Calculated properties

HSE12s predicts that AgTl5 [I4/mcm] has a theoretical band gap of 0.00 eV.
PBE0 gives LiLa2NbO6 [R3] a theoretical band gap of 6.05 eV.
MS-B86bl gives HfTa4W5 [P4/mmm] a theoretical band gap of 0.00 eV.
HSE06 predicts that tetragonal SrTiO3 (under biaxial strain of +1.5% in the (110) plane) has a theoretical band gap of 3.28 eV. Experimentally, unstrained SrTiO3 (perovskite, I4/mcm) has a band gap of 3.22 eV (single crystal, 8 K, photoluminescence).
HSE06 predicts that ScTa4Fe5 [P4/mmm] has a theoretical band gap of 0.00 eV.
PBEsol predicts that Nd2MnRePb2 [P-4m2] has a theoretical band gap of 0.00 eV.
TASK gives OsP4 [C222_1] a theoretical band gap of 1.07 eV. Experimentally, OsP4 (r, CdP4 type, P21/c) has a band gap of 0.4 eV (powder, 300 to 500 K, thermal gap, twice the resistivity activation energy, resistivity vs temperature).
PBEsol predicts that Ba3RuFe2S9 [P-3m1] has a theoretical band gap of 0.00 eV.
r2SCAN gives HfZrPdS6 [P1] a theoretical band gap of 0.94 eV.
PBEsol+DMFT predicts that VPtSe3Te [C2/m] has a theoretical band gap of 0.00 eV.
mBJ+SOC gives K2TeI6 [I4/m] a theoretical band gap of 1.88 eV. As measured, K2TeI6 (P21/c) has an optical gap of 1.38 eV (optical).
DD-RSH-CAM gives alpha-CO (-1.2% strain applied along the [001] axis) (remark: doubtful: the cells may differ in a second way, such as a distortion that only some of them made, so their differences needn't come from the stated change) a theoretical band gap of 12.82 eV.
r²SCANh gives layered perovskite Sr2TiO4 a theoretical band gap of 3.24 eV. Measurements on it find a band gap of 3.52 eV (powder, 295 K, diffuse reflectance).
HSEsol predicts that C2HgN2Se2 [P2_1/c] (-1% strain applied along the [010] axis) has a theoretical band gap of 3.20 eV.
r2SCAN gives YTaIr2Sb2 [Pmn21] a theoretical band gap of 1.04 eV.
HSE06 gives ZnHg2SSe2 [Cmc2_1] a theoretical band gap of 0.83 eV.